First-principles data

[PET-OMAD-S (machine-learned potential)] CoIn2Li3O6 (C2/m): volume = 10.0 Å³/atom
[PET-OMat-S (machine-learned potential)] NiFe5 (Cmmm), biaxial ε∥ = +1.5%, (001) plane: volume = 11.8 Å³/atom
[r²SCAN] Zr2CaSrO6 (Cmmm): volume = 13.6 Å³/atom
[PBE+D3(BJ)] PdAs2 (I4/mmm), biaxial ε∥ = -1.2%, (001) plane: volume = 16.8 Å³/atom [measured: unstrained PdAs2 (Pa-3): volume = 17.81 Å³/atom (diffraction)]
[rev-vdW-DF2] Hg2SeTe (P3m1): volume = 33.9 Å³/atom
[GGA-PBE] Lu2CoAl3 (P63/mmc): volume = 18.0 Å³/atom
[RPBE] AlGa2P2Sb (P3m1): volume = 24.5 Å³/atom
[PET-OMAD-S (machine-learned potential)] WO3 (Imma): volume = 13.6 Å³/atom [measured: WO3 (P21/c): volume = 13.24 Å³/atom (diffraction)]
[MACE-MPA-0 (machine-learned potential)] Zr2HfN3 (I4/mmm): volume = 12.1 Å³/atom
[PET-OMAD-S (machine-learned potential)] WSe2 (P4_2/mnm): volume = 21.0 Å³/atom [measured: WSe2 (P63/mmc): volume = 20.26 Å³/atom (diffraction)]
[MACE-MPA-0 (machine-learned potential)] V2AsPO8 (I-4): volume = 18.3 Å³/atom
[GGA-PBE] MoW2O9 (Cmmm), at 10 GPa: volume = 14.5 Å³/atom
[MACE-MPA-0 (machine-learned potential)] NiCo8Nb2Ta (Pmm2): volume = 12.2 Å³/atom
[GGA-PBE] cubic perovskite PbCsF3, under uniaxial strain of -0.5% in the [111] direction: volume = 23.1 Å³/atom [measured: unstrained PbCsF3 (Pm-3m): volume = 21.77 Å³/atom (diffraction)]
[GGA-PBEsol] Li2AgF4 (Cmmm): volume = 12.2 Å³/atom
[MACE-MPA-0 (machine-learned potential)] MnTiSr2O6 (P4/mmm), ordered, space group P4/mmm, 67% unlike pairs: volume = 11.9 Å³/atom
[PET-OMat-S (machine-learned potential)] CoMnGe (P6_3/mmc): volume = 12.3 Å³/atom
[r²SCAN] TiSnBa2O6 (Fm-3m): volume = 13.4 Å³/atom
[MACE-MPA-0 (machine-learned potential)] SiGe7 (Pmm2): volume = 23.0 Å³/atom
[SevenNet-l3i5 (machine-learned potential)] LiNa2S3 (Amm2), biaxial ε∥ = -1%, (001) plane: volume = 20.8 Å³/atom
[SevenNet-0 (machine-learned potential)] SbS2F (P4_2/mmc): volume = 28.7 Å³/atom
[rev-vdW-DF2] Ge8SSe7 (Cm), under uniaxial strain of -2.25% in the [010] direction: volume = 23.3 Å³/atom
[PBE+U] Al8Tc4Gd (I4/mmm): volume = 16.4 Å³/atom
[r²SCAN] IrSi (F-43m), at 12 GPa: volume = 17.5 Å³/atom [measured: IrSi (Pnma) at ambient pressure: volume = 13.99 Å³/atom (diffraction)]
[PET-MAD-S 1.6 (machine-learned potential)] Al2Ga (P-3m1): volume = 16.2 Å³/atom
[rigid-ion Morse (force field)] coesite (SiO2) (C2/c): volume = 11.6 Å³/atom [measured: volume = 12.71 Å³/atom (diffraction)]
[PET-OMat-S (machine-learned potential)] BeCdSeTe (P3m1): volume = 26.2 Å³/atom
[GGA-PBE] ZrHfO4 (Pc): volume = 11.4 Å³/atom
[SevenNet-0 (machine-learned potential)] Sr2TiNbO6 (P4/mmm), -3% uniaxial strain along [100]: volume = 12.8 Å³/atom
[GFN1-xTB (tight binding)] GeSi5 (Imm2): volume = 22.4 Å³/atom
[GGA-PBEsol] rock-salt HfC (Fm-3m): volume = 12.2 Å³/atom
[GGA-PBEsol] NbSi7C8 (P3m1): volume = 10.8 Å³/atom